Simulation summary

Formula & Symmetry & expt. & Functional & Volume per atom [Å^3/atom] \\
\hline
rhombohedral ZnTe (zinc telluride) & R-3m, rhombohedral & ZnTe (F-43m): volume 28.08 Å³/atom (diffraction) & PET-MAD-S 1.6+D3(BJ) (machine-learned potential) & 27.4 \\